First-principles data

crystal  space group  case  theory  remark  work function φ [eV]  lab value
MoPt2-type VPt<sub>2</sub>  -  (010) facet, thickness t = 7.6 Å  DFT-LDA  -  5.1  -
hexagonal titanium monosulfide  P-6m2  (11-20) facet, thickness t = 6.4 Å  DFT (PBEsol)  -  3.8  -
trigonal PdNiGe  P3m1  (11-20) facet, thickness t = 6.1 Å  DFT (PBE)  -  4.7  -
tetragonal Hf<sub>2</sub>VRh  P4/mmm  (110) facet, thickness t = 9.1 Å  DFT (PBEsol)  -  4.1  -
monoclinic W<sub>3</sub>Mo<sub>2</sub>  C2/m  (100) facet, thickness t = 6.5 Å  DFT (PBE)  -  4.3  -
La2PI2  P-3m1  sheet, 2 layers  PBE+D3(BJ)  -  4.3  -
trigonal titanium disulfide  P-3m1  2D slab, N = 3 layers  DFT-LDA  -  6.1  -
orthorhombic NbPt<sub>2</sub>  Immm  (010) facet, thickness t = 5.9 Å  DFT (PBE)  -  4.2  -
Ta2MoReS8  Cm  sheet, 1 layer  vdW-DF  -  5.7  -
trigonal Ir<sub>2</sub>Pd<sub>2</sub>GeSi  P3m1  (11-20) facet, thickness t = 4.1 Å  DFT (PBE)  -  4.8  -
Hf<sub>4</sub>PtCd  -  (100) surface slab, t<sub>film</sub> ≈ 12 Å, surface ∥ parent {001}_tet, Ta replacing the outermost Hf  DFT (PBE)  -  4.0  -
MgPt<sub>2</sub>Al  -  (001) surface slab, ~10 Å thick, indexed on the ordered crystal's axes, outermost Mg replaced by Cd  DFT (PBEsol)  -  4.5  -
rhombohedral TiNbRu<sub>4</sub>Al<sub>2</sub>  R-3m  (10-10) facet, thickness t = 5.0 Å  DFT (PBE)  -  4.2  -
B2NP  R3m  (11-20) surface, 4.3 Å film  r2SCAN meta-GGA  doubtful  5.6  -
tetragonal RuNiAl<sub>2</sub>  P4/mmm  (110) facet, thickness t = 6.3 Å  DFT (PBEsol)  -  4.9  -
Ta3CN2  Amm2  (010) surface, 4.6 Å film  RPBE  -  3.9  -
gold  -  (001) surface slab, ≈10 Å thick, Au → Fe substitution at the outermost Au sites  DFT-LDA  -  4.0  -
Fe2PtNi  Pmmm  (110) surface, 6.3 Å film  optB88-vdW  -  4.9  -
orthorhombic Fe<sub>3</sub>Co<sub>2</sub>  Fmmm  (010) facet, thickness t = 3.9 Å  DFT (PBEsol)  -  4.9  -
Sb<sub>2</sub>STe<sub>2</sub>  -  Zn dopant on a Sb site (5-fold site) in a sheet, 1 out of 12  PBE+D3(BJ)  doubtful  5.0  -
rhombohedral SiTiN<sub>2</sub>  R-3m  (11-20) facet, thickness t = 5.6 Å  DFT (PBEsol)  -  4.1  -
iridium  -  (001) facet, thickness t = 11.5 Å  r2SCAN meta-GGA  -  5.6  work function = 5.67 eV (fcc, single crystal, (001) face)
MoTe2  P21/m  sheet, 2 layers  rev-vdW-DF2  -  4.5  MoTe2 (1T' (monoclinic), P21/m): work function = 4.5 eV (film, UPS)
cubic iron  Fm-3m  (001) facet, thickness t = 5.1 Å  DFT (PBEsol)  doubtful  5.1  Fe (Im-3m): work function = 4.4 eV ((001) face, approximate value)
2H-niobium disulfide  -  2D slab, 1 ML  PBE+D3(BJ)  -  6.0  -
orthorhombic BaPd<sub>2</sub>SbBi  Pmm2  (010) facet, thickness t = 17.1 Å  r2SCAN meta-GGA  -  3.8  -
ilmenite-type cobalt titanate  -  (0001) facet, thickness t = 9.3 Å  DFT (PBE)  -  4.8  -
orthorhombic W<sub>3</sub>Ag<sub>2</sub>  Fmmm  (010) facet, thickness t = 6.7 Å  AM05  -  4.5  -
Mn<sub>3</sub>Sn  -  (0001) surface slab, ≈8 Å thick, Mn → Ti substitution at the outermost Mn sites  DFT (PBEsol)  -  4.4  -
MnGa  -  (110) film, about 9 Å thick ({100} on the underlying cubic axes), with Sn for the outermost Ga  DFT-LDA  -  4.4  -
orthorhombic CaCdZn  Ima2  (010) facet, thickness t = 12.0 Å  DFT (PBE)  -  2.9  -
Ta3Ge2Si4  -  (001) film, about 13 Å thick ({0001} on the underlying hexagonal axes)  DFT-LDA  -  4.6  -